Computed values

half-Heusler YPdSb by DFT-r2SCAN -> band gap pressure coefficient 2.9 meV/GPa, theoretical band gap volume deformation potential -0.27 eV, theoretical V(∂E_g^dir/∂V) -1.99 eV, bulk modulus 95.5 GPa
triclinic SbPS (#1) by r2SCAN+rVV10 -> band gap pressure coefficient -176 meV/GPa, theoretical band gap volume deformation potential 2.69 eV, theoretical V(∂E_g^dir/∂V) 4.11 eV, bulk modulus 15.3 GPa
triclinic C30H22N8O2 (#2) by r2SCAN+rVV10 -> band gap pressure coefficient -71.3 meV/GPa, theoretical band gap volume deformation potential 0.83 eV, theoretical V(∂E_g^dir/∂V) 1.29 eV, bulk modulus 11.7 GPa
cubic Mg6CoO8 (#225) by r2SCAN+U -> band gap pressure coefficient 7.9 meV/GPa, theoretical band gap volume deformation potential -1.22 eV, normalized volume derivative of the magnetic moment, (V/M)(dM/dV) 0.83, bulk modulus 154 GPa
triclinic LiMgInMo3O12 (#2) by DFT-r2SCAN -> band gap pressure coefficient 24.1 meV/GPa, theoretical band gap volume deformation potential -1.55 eV, theoretical V(∂E_g^dir/∂V) -1.57 eV, bulk modulus 64.3 GPa
triclinic Zn2Mn(AsO4)2 (#2) by r2SCAN+U -> band gap pressure coefficient -23.8 meV/GPa, theoretical band gap volume deformation potential 1.84 eV, theoretical V(∂E_g^dir/∂V) 1.84 eV, normalized volume derivative of the magnetic moment, (V/M)(dM/dV) 0.02, bulk modulus 77.2 GPa
monoclinic Ag2HgGeTeS3 (#8) by r2SCAN+rVV10 -> band gap pressure coefficient 43.2 meV/GPa, theoretical band gap volume deformation potential -2.09 eV, theoretical V(∂E_g^dir/∂V) -1.81 eV, bulk modulus 48.4 GPa
triclinic C2H14CuF8N2O4V2 (#2) by r2SCAN+U+rVV10 -> band gap pressure coefficient 22.4 meV/GPa, theoretical band gap volume deformation potential -0.83 eV, theoretical V(∂E_g^dir/∂V) -0.87 eV, normalized volume derivative of the magnetic moment, (V/M)(dM/dV) 0.05, bulk modulus 37.1 GPa
C9H10Cl2CuN2 (P-1) by r2SCAN+rVV10 -> band gap pressure coefficient -26.8 meV/GPa, theoretical band gap volume deformation potential 0.35 eV, theoretical V(∂E_g^dir/∂V) 0.25 eV, bulk modulus 12.9 GPa
layered lithium iron(III) oxide (#166) by r2SCAN+U -> band gap pressure coefficient -11.0 meV/GPa, theoretical band gap volume deformation potential 1.39 eV, theoretical V(∂E_g^dir/∂V) 1.14 eV, normalized volume derivative of the magnetic moment, (V/M)(dM/dV) 0.01, bulk modulus 127 GPa [experimental value: LiFeO2 (disordered rock salt, Fm-3m): bulk modulus 152.8 GPa (300 K, synchrotron powder XRD)]
gallium arsenide by DFT-r2SCAN -> band gap pressure coefficient 111 meV/GPa, theoretical band gap volume deformation potential -8.02 eV, theoretical V(∂E_g^dir/∂V) -8.02 eV, bulk modulus 72.5 GPa [experimental value: pressure slope of the gap 115 meV/GPa, bulk modulus 74.8 GPa (zincblende)]
inverse spinel nickel aluminate (#91) by r2SCAN+U -> band gap pressure coefficient 4.8 meV/GPa, theoretical band gap volume deformation potential -1.08 eV, theoretical V(∂E_g^dir/∂V) -1.03 eV, normalized volume derivative of the magnetic moment, (V/M)(dM/dV) 0.01, bulk modulus 228 GPa